| formula | symmetry | theory | remark | result | measured |
|---|---|---|---|---|---|
| cubic Co₂GaV | Fm-3m | r2SCAN meta-GGA | - | lattice parameter a 5.716 Å | a = 5.779 Å (Heusler) |
| full-Heusler GaHfPd₂ | - | r2SCAN+D4 | - | lattice parameter a 6.360 Å | - |
| double hexagonal close-packed lanthanum | - | r2SCAN meta-GGA | - | lattice parameter a 3.781 Å; lattice constant c 12.035 Å | a = 3.774, c = 12.17 Å (hexagonal) |
| tetragonal tetraberyllium boride | P4/nmm | revTPSS | - | lattice parameter a 3.337 Å; lattice constant c 7.007 Å | a = 3.365, c = 7.05 Å (tetragonal) |
| L21 InPd₂Ti | - | r2SCAN meta-GGA | - | lattice parameter a 6.401 Å | a = 6.365 Å |
| rhombohedral C₂CaK₂O₆ | R-3m | SCAN | - | lattice parameter a 5.366 Å; lattice constant c 17.870 Å | a = 5.38, c = 18.12 Å (X-ray diffraction) |
| C14 Al₂Hf | - | revPBE | - | lattice parameter a 5.283 Å; lattice constant c 8.747 Å | a = 5.25, c = 8.68 Å |
| C40 niobium disilicide | P6₂22 | optB88-vdW | - | lattice parameter a 4.840 Å; lattice constant c 6.627 Å | a = 4.79, c = 6.58 Å (C40) |
| α-zirconium | P6₃/mmc | r2SCANh | - | lattice parameter a 3.251 Å; lattice constant c 5.150 Å | a = 3.23, c = 5.15 Å (α, hcp, phase stable below 840 C) |
| B2 TiOs | Pm-3m | RPBE | - | lattice parameter a 3.111 Å | a = 3.077 Å (B2) |
| cubic barium iridate | Pm-3m | B3LYP | - | lattice parameter a 4.064 Å | a = 4.101 Å (diffraction) |
| YCo3B2 | P6/mmm | PBE+D3 | - | lattice parameter a 4.963 Å; lattice constant c 2.977 Å | a = 5.042 Å (298 K) |
| α-chromium | - | revPBE+D3 | - | lattice parameter a 2.823 Å | a = 2.88 Å (bulk) |
| perovskite potassium magnesium fluoride | Pm-3m | r2SCAN-L | - | lattice parameter a 3.978 Å | a = 3.973 Å (perovskite, cubic or pseudocubic perovskite cell) |
| monoclinic aluminum bromide | P2₁/c | DFT (PBEsol) | it relaxed far from the starting structure | lattice parameter a 7.265 Å; cell length b 10.249 Å; interaxial angle β 94.15 degrees | - |
| rock-salt HfC | Fm-3m | HSE06+D3 | - | lattice parameter a 4.599 Å | a = 4.64 Å |